Computed values

| compound | symmetry | system | experiment | method | remark | result |
|---|---|---|---|---|---|---|
| cadmium magnesium sulfide CdMgS2 | R3m | +1% biaxial strain in the (0001) plane | - | PBE | - | volume 24.9 Å³/atom |
| SbAsP2 | P1 | +6.75% shear strain between [010] and [100] | - | PBE+D3(BJ) | - | energy relative to the unstrained cell 21.69 meV/atom; shear stress 4.751 GPa |
| Pb2HfTiO6 | P4mm | -0.8% biaxial strain in the (001) plane | - | PBEsol | - | electron effective mass 0.82 m_e |
| platinum sulfide PtS2 | P6_3/mmc | - | - | optB88-vdW | - | density of states within about 0.2 eV of the Fermi level 0.678 states/eV per atom; energy relative to the octahedral (1T) structure 565.2 meV/atom |
| Hf | Im-3m | at 2 GPa | - | revPBE | - | density of states within about 0.2 eV of the Fermi level 1.953 states/eV per atom; mean Fermi velocity 3.834 10⁵ m/s; elastic constant C11 74.86 GPa; elastic constant C12 119.6 GPa; elastic constant C44 55.46 GPa |
| aluminum indium nitride AlInN2 | C2/m | - | - | PET-OMAD-S (machine-learned potential) | - | volume 10.6 Å³/atom |
| HfVS3Se | - | 2D form | - | PBEsol | - | calculated band gap 0.00 eV |
| tantalum vanadium oxide TaVO5 | Cmcm | at 4 GPa | - | PBE0 | - | calculated band gap 3.29 eV |
| MgHg2Zn2S5 | Imm2 | - | - | revTPSS | - | hole mass (harmonic mean over directions) 0.332 m_e |
| HfAu2 | I4/mmm | at 2 GPa | - | PBEsol | - | volume 17.7 Å³/atom |
| t-Se | - | -1.5% uniaxial strain along [1-100] | unstrained Se (P3221): smallest direct gap = 1.95 eV (at an unstated temperature) | r2SCAN | - | calculated smallest direct gap 0.650 eV |
| HfZr2SiO8 | C222 | - | - | PBE | doubtful | hole mass (harmonic mean over directions) 3.323 m_e |
| Hf3Si3N8 | Imm2 | at 8 GPa | - | LDA | - | volume 10.5 Å³/atom |
| Sn4S5Se3 | Cm | - | - | PET-OMat-S (machine-learned potential) | - | formation energy -0.36 eV/atom |
| indium gallium nitride InGaN2 | P3m1 | - | - | r2SCAN | - | volume 13.5 Å³/atom |
| tungsten niobium molybdenum carbide WNb3Mo2C3 | P3m1 | - | - | r2SCAN | - | density of states within about 0.2 eV of the Fermi level 0.353 states/eV per atom |
| h-BaTiO3 | - | +1% uniaxial strain along [1-100] | - | PET-MAD-S 1.6 (machine-learned potential) | - | energy relative to the unstrained cell 0.934 meV/atom; uniaxial stress, positive in tension 2.244 GPa |
| Pb4Sn3S5Se2 | R3m | -2% biaxial strain in the (0001) plane | - | PBE | - | energy relative to the unstrained cell 5.452 meV/atom; mean in-plane stress, positive in tension -1.616 GPa |
| hafnium tungsten carbide Hf3W3C5 | Cm | +1.5% biaxial strain in the (001) plane, other dimensions held | - | r²SCAN+SOC | - | density of states within about 0.4 eV of the Fermi level 0.359 states/eV per atom |
| titanium aluminum carbide Ti2Al3C4 | P6_3/mmc | - | - | PET-MAD-S 1.6 (machine-learned potential) | - | lowest optical phonon at the zone centre (negative if imaginary) 65.36 cm⁻¹ |
| beta-Li2SO4 | P2_1/c | -0.75% uniaxial strain along [010] | Li2SO4 (P21/c): c = 8.239 Å (diffraction, on the paper's own axes) | r2SCAN | doubtful | lattice constant c 8.236 Å |
| beta-LiGaO2 | - | -1.5% uniaxial strain along [010] | unstrained LiGaO2 (orthorhombic, Pna21): band gap = 5.6 eV | HSE06@PBE | - | calculated smallest direct gap 5.051 eV |
| scandium indium nitride ScInN2 | R-3m | +2% biaxial strain in the (0001) plane | - | PBE | - | lowest optical phonon at the zone centre (negative if imaginary) 115.9 cm⁻¹; mean electronic relative permittivity 9.560 |
| ReMoS2Te2 | P3m1 | +1.6% biaxial strain in the (0001) plane | - | SCAN | - | density of states within about 0.2 eV of the Fermi level 0.434 states/eV per atom |